Calculated properties

PBEsol gives chalcopyrite BeSnP2 (temperature: 300) a PBEsol phonon thermal conductivity in the c direction at 300 K from the Boltzmann transport equation of 29.29 W m-1 K-1.
r²SCAN gives orthorhombic La-Cu-Al compound La2Cu2Al (space group Immm) a crystal density of 6.40 g/cm3, an energy relative to the most stable decomposition products of 9 meV per atom, an atomization energy per atom of 4.14 eV/atom and a N(EF) of 0.99 per eV per atom.
r²SCAN predicts that CdSe (space group P63mc) has a bulk modulus B0 of 52 GPa. Measurements on CdSe (wurtzite, P63mc) find a bulk modulus of 53 GPa.
PBEsol predicts that KDy(CO3)2 (space group C2/c) has a f-electron excitation energy to the unoccupied bands in the Hubbard-I approximation of 6.2 eV.
r2SCAN, from the optical spectrum predicts that full-Heusler Co2MnAl has a free-carrier plasma energy of 2.32 eV.
r²SCAN predicts that the (001) surface of VNiP (space group Pnma) has an E_surf of 2.15 J/m^2.
AMSET (on r2SCAN's bands) predicts that LaPtBr (space group P213) (wavelength: 530, thickness: 600, diameter: 10, bias: 0.5, gap: HSE06, bands: semilocal) has a μe in the photodiode of 4.3 cm²/(V s) and a hole drift mobility in the photodiode of 2.6 cm²/(V s).
r2SCAN+rVV10 gives LaMgSi2 (space group I41/amd) a bulk modulus B0 of 76 GPa.